Computed values

wurtzite GaN (under uniaxial strain of -1.2% in the [1$\bar{1}$00] direction) was studied in GFN1-xTB (tight binding), where its average volume per atom equals 13 Å³ per atom. In experiments on unstrained GaN (P63mc), the volume is 11.52 Å³/atom (diffraction).
rhombohedral BaTiO3 [R3m] was studied in rigid-ion Morse (force field) (remark: doubtful), where its average volume per atom equals 13 Å³ per atom. Measurements on it find a volume of 12.83 Å³/atom (diffraction).